Calculated properties

crystal, symmetry, system, expt., functional, remark, result
RbPuCO5, P63/mmc, -, -, MACE-MPA-0 (machine-learned potential), -, "elastic stiffness constant C44 15.00 GPa; νH 0.245; speed of sound (longitudinal, polycrystalline) 3.425 km s⁻¹; transverse sound velocity vt of the polycrystalline aggregate 1.990 km s⁻¹; elastic Debye temperature θD 258.2 K"
Al4NiPtAgIr, "Pmmm, no. 47", -, -, DFT-PBEsol, -, mass per unit volume 9.912 g/cm³; average nearest-neighbor distance ⟨dNN⟩ 2.588 Å; lattice parameter along the a axis 2.879 Å; length of lattice vector b 5.782 Å; cell length c 6.660 Å; mean distance between the iridium site and the 8 closest atoms 2.556 Å
SrHF, P4/nmm, -, -, B1WC, -, computed bandgap energy 3.9 eV
UNi2In, Fm-3m, +2.4% biaxial strain in the (001) plane, -, HISS, -, average volume per atom 18 Å³/atom
InCoHf2, "P4/mmm, no. 123", spins alternating (001) planes, -, DFT-HSE06, -, magnetic moment per atom 0.0 μB/atom
Zn3Mg3Se4Te2, "P3m1, no. 156", -, -, DFT-PBEsol, -, formation energy from the elements -0.8 eV/atom
RbKNaCuF6, F-43m, -, -, SOGGA, -, average volume per atom 14 Å³/atom
t-zirconia, -, -, volume 11.16 Å³/atom (diffraction), DFT-r2SCAN, -, average volume per atom 11 Å³/atom
Mg6GeO8, "Fm-3m, no. 225", "+1.6% biaxial strain in the (001) plane, other dimensions held", -, DFT-PBEsol, doubtful: two programs disagree under PBEsol, directionally averaged hole effective mass (harmonic mean) 1.149 mₑ
Ru7Mo6, "R-3m, no. 166", -, -, PET-OMat-S (machine-learned potential), -, wavenumber of the lowest-lying optical phonon at the Brillouin zone centre (negative if imaginary) -56.32 cm⁻¹
naphthalene (C10H8), -, at 0.5 GPa, -, HSE06+D3, -, electron effective mass 3.28 mₑ
CuAg6, "C2/m, no. 12", -, -, DFT-r2SCAN, doubtful, electronic DOS in a window of about ±0.2 eV centered on the Fermi energy 0.240 states/eV per atom
ZnNa2SiSe4, "I-4, no. 82", at 4 GPa, -, AM05, -, electron effective mass 0.21 mₑ
Al2Co2RuFeTi2, "P-4m2, no. 115", -, -, DFT-r2SCAN, -, formation energy from the elements -0.6 eV/atom
Ni2La2O7, "Fd-3m, no. 227", -, -, DFT-PBEsol, -, bulk modulus 177 GPa
Cr2GaN, P63/mmc, -, -, OFR2, doubtful: it includes the strain energy of another functional's geometry, formation energy from the elements -0.4 eV/atom